Calculations on Mg15ZnTa8N24 (P1, no. 1) with r2SCANh yield a calculated band gap of 4.09 eV.
Calculations on Mo3Co2N (P4132) with r2SCAN yield a calculated band gap of 0.00 eV.
Calculations on Hf4BN3 (R-3m) with r2SCAN yield a calculated band gap of 0.00 eV.
With HSE06, we obtain for Mg2Sn3O8 (P63mc, no. 186) a calculated band gap of 4.02 eV.
Calculations on MgInBr3 (Pnma, no. 62) with HSE06 yield a calculated band gap of 2.66 eV.
With HSE06, we obtain for Cu2BeSiTe4 (I-42m) a calculated band gap of 0.87 eV.
Calculations on Ti5P3 (P63/mcm, no. 193) with r2SCAN yield a calculated band gap of 0.00 eV.
With HSE06, we obtain for KLuMgSe3 (Cmcm, no. 63) a calculated band gap of 3.39 eV.
Calculations on Mg2HgZn2Se5 (I-4m2, no. 119) with HSE06 yield a calculated band gap of 1.92 eV.
Calculations on Pb3GeTe4 (P4/mmm, no. 123) with HSE06 yield a calculated band gap of 0.92 eV.
Calculations on struvite-type TlMgAsO4·6H2O with HSE06 yield a calculated band gap of 6.04 eV.
With HSE06, we obtain for InGa7N8 (Cm) a calculated band gap of 2.69 eV.
With r2SCAN, we obtain for LuCu2O4 (I41/a) a calculated band gap of 0.38 eV.
Calculations on Yb3Ge5 (P-62m, no. 189) with r2SCAN yield a calculated band gap of 0.00 eV.
Calculations on LuPb2 (P6/mmm, no. 191) with r2SCAN yield a calculated band gap of 0.00 eV.
With HSE06, we obtain for AgCdInSe3 (Cm, no. 8) a calculated band gap of 0.74 eV.
With r2SCAN, we obtain for NpNi2Si2 (I4/mmm, no. 139) a calculated band gap of 0.00 eV.
With DD-r2SCANH with spin-orbit coupling, we obtain for defect chalcopyrite zinc gallium sulfide a calculated band gap of 4.07 eV.
Calculations on CaGa2P2 (P63/mmc) (start: r²SCAN) with GW (G₀W₀@r2SCAN) yield a calculated band gap of 1.01 eV.
Calculations on Li2CaTiO4 (I-42m, no. 121) with HSE06 yield a calculated band gap of 6.22 eV.
Calculations on FeIr3 (I4/mmm) with r2SCAN yield a calculated band gap of 0.00 eV.
With r2SCAN, we obtain for Y4RhGa3 (Pmm2, no. 25) a calculated band gap of 0.00 eV.
Calculations on SrCd4Sn2 (Cmmm, no. 65) with r2SCAN yield a calculated band gap of 0.00 eV.
With DD-r2SCANH with spin-orbit coupling, we obtain for MgCdS2 (P-4m2) a calculated band gap of 3.92 eV.
With HSE06, we obtain for OsBe7Ge8As16 (P1) a calculated band gap of 0.31 eV.
With r2SCAN+U, we obtain for CsCrV2O7 (P2/c, no. 13) a calculated band gap of 1.88 eV.
With r2SCAN+U, we obtain for scandium orthovanadate (P2/c, no. 13) a calculated band gap of 2.29 eV. In experiments on ScVO4 (I41/amd), the optical gap is 3.49 eV (77 K, lowest band of the luminescence excitation spectrum).
With TASK, we obtain for Ga2AlAsTe3 (Cm, no. 8) a calculated band gap of 0.99 eV.
With DD-r2SCANH with spin-orbit coupling, we obtain for cubic lead hafnium oxide a calculated band gap of 3.56 eV. Experimentally, PbHfO3 (perovskite, Pbam) has a band gap of 3.4 eV (optical measurement).
Calculations on manganese orthoborate (Pnnm, no. 58) with r2SCAN+U yield a calculated band gap of 3.22 eV.
With HSE06, we obtain for Bi4As2Se3 (P-3m1, no. 164) (remark: without spin-orbit coupling) a calculated band gap of 0.68 eV.
Calculations on BaCaZnS3 (Pnma) with HSE06 yield a calculated band gap of 3.22 eV.